DFT results

HfTiGe2O8 in P2, #3, neutral hydrogen at an interstitial site, periodic cell with 24 atoms by AM05 → calculated widest band gap in the vicinity of the Fermi level 2.884 eV, calculated HOMO-LUMO gap 0.000 eV
CuAu-ordered CuInS2 in P-4m2 by PBEsol+D3(BJ) → calculated widest band gap in the vicinity of the Fermi level 0.208 eV, calculated HOMO-LUMO gap 0.208 eV; vs experiment: CuInS2 (I-42d): band gap = 1.5 eV (optical absorption and thermoreflectance)
SnGeSe4 in P-42c, neutral Ge vacancy, 24-atom cell by TASK → calculated widest band gap in the vicinity of the Fermi level 1.664 eV, calculated HOMO-LUMO gap 1.664 eV
SnHg3Se4 in I-42m, #121, indium dopant on a tin site, 1/4 substitution by DFT-HSE06 → calculated widest band gap in the vicinity of the Fermi level 0.279 eV, calculated HOMO-LUMO gap 0.000 eV
MgCd3S2Se2 in Amm2, #38 by DD-RSH-CAM → calculated widest band gap in the vicinity of the Fermi level 2.709 eV, calculated HOMO-LUMO gap 2.709 eV
ordered Hg0.5Zn0.5Se in P-4m2, #115, neutral mercury-on-selenium antisite defect, periodic cell with 32 atoms by DFT-HSE06 → calculated widest band gap in the vicinity of the Fermi level 0.632 eV, calculated HOMO-LUMO gap 0.632 eV
Cd2Zn5S6Te in R3m, #160, neutral cadmium-site vacancy (site 2 of 2), periodic cell with 42 atoms by DFT (LDA) → calculated widest band gap in the vicinity of the Fermi level 0.827 eV, calculated HOMO-LUMO gap 0.000 eV
LiGeBiTe3 in P3m1, #156 by BEEF-vdW → calculated widest band gap in the vicinity of the Fermi level 1.015 eV, calculated HOMO-LUMO gap 1.015 eV
Mg3MnN3 in P3, #143, neutral manganese-site vacancy, periodic cell with 42 atoms by DFT-HSE06 (remark: doubtful) → calculated widest band gap in the vicinity of the Fermi level 0.911 eV
LaAuS2 in R-3m, #166, platinum dopant on a gold site, 1/7 substitution by DFT-PBEsol → calculated widest band gap in the vicinity of the Fermi level 1.823 eV, calculated HOMO-LUMO gap 0.000 eV
CaRuO4 in I41, #80 by DFT-HSE06 (remark: doubtful) → calculated widest band gap in the vicinity of the Fermi level 2.047 eV
Ba2SrCl6 in P-62m, #189, sulfur dopant on a chlorine site (12-fold site), 1/36 substitution by DD-RSH-CAM (remark: doubtful) → calculated widest band gap in the vicinity of the Fermi level 3.876 eV